According to GGA-PBEsol, ordered Mg0.1Cd0.1Zn0.8Se in P3m1, trigonal ((10-10) biaxial strain, ε_∥ = +3%, ε_⊥ = 0) has a direction-averaged hole mass m_h (harmonic mean) of 0.389 m_0, an elastic strain energy of 16.93 meV per atom and a ⟨σ_∥⟩ (tension positive) of 3.768 GPa.

At the CHGNet 0.3.0 (machine-learned potential) level, 4H-Si in P63/mmc, hexagonal ((11-20) biaxial strain, ε_∥ = +3%, ε_⊥ = 0) shows an elastic strain energy of 13.49 meV per atom and a ⟨σ_∥⟩ (tension positive) of 3.280 GPa.

According to GGA-PBEsol, Al2InAs3 in P3m1, trigonal (+0.8% axial strain in the [0001] direction) has an elastic strain energy of 0.540 meV per atom and a σ (uniaxial, tension positive) of 0.894 GPa.

At the HSE level, Hg2MnS3 in I-4m2, tetragonal shows a maximum site-projected spin moment of 4.167 Bohr magnetons.

At the HSE06@PBE level, spinel Si3N4 ((001)-plane biaxial strain: +0.5%) shows a calculated band gap E_g of 4.57 eV. In the lab, unstrained Si3N4 (cubic spinel, Fd-3m) shows a band gap of 4.8 eV (powder, soft X-ray absorption and emission spectroscopy).

At the PET-OMat-S (machine-learned potential) level, In3Pt2 in P-3m1, trigonal shows an average volume per atom of 20.8 Å³/atom.

At the GFN1-xTB (tight binding) level, white tin (Sn) (remark: without LO-TO splitting) shows an ω_max(Γ) of 207 cm^-1. When it is measured, the highest zone-centre phonon is 126.6 cm⁻¹ (β-Sn, Γ5 mode, zero-pressure value of fit to pressure data, Raman spectroscopy).

According to r²SCAN, Ge3As4 in I-43d, cubic ((001)-plane biaxial strain: +1.6%) (remark: doubtful: differences from other cells or methods may come from unequal k-meshes, smearings or other settings) has a minimum optical phonon frequency ω_min at the Γ point (imaginary modes negative) of 54.99 cm^-1.